Simulation summary

Within PBE, Ru3Co5 in Pmm2 is found to have an energy of formation of 0.1 eV/atom.
Within HSE06, Cs₂PbGeI₆ in P4/mmm (under 1.5 GPa pressure) is found to have a calculated band gap of 1.2 eV.
the Sc-Ir-Co compound Sc₄Ir₇Co in C2/m (under uniaxial strain of +2.4% in the [001] direction) was studied in r2SCAN, where its density of states within about 0.4 eV of the Fermi level equals 0.796 states/eV per atom.
TiPtSe4 in P-3m1 (on the lattice of CrPtSe4) was studied in rev-vdW-DF2, where its density of states within about 0.2 eV of the Fermi level equals 0.322 states/eV per atom.
Pd₂GeSi in Pmn2₁ was studied in PBE, where its energy of formation equals -0.5 eV/atom.
Within LDA, Al₄Se₃Te₃ in P2/m (ε_biax = +1% in the (001) plane, all other strains zero) is found to have a density of states within about 0.2 eV of the Fermi level of 0.193 states/eV per atom.
Within PBEsol, InGaO₃ II (under uniaxial strain of +0.5% in the [0001] direction) is found to have a volume of 12 Å³/atom. In the lab, unstrained InGaO3 (P63/mmc) shows a volume of 11.42 Å³/atom (diffraction).
Within PBE+D3(BJ), Pt₂S₂SeTe in Pm is found to have a mean distance from the Pt site to its 6 nearest neighbours of 2.541 Å.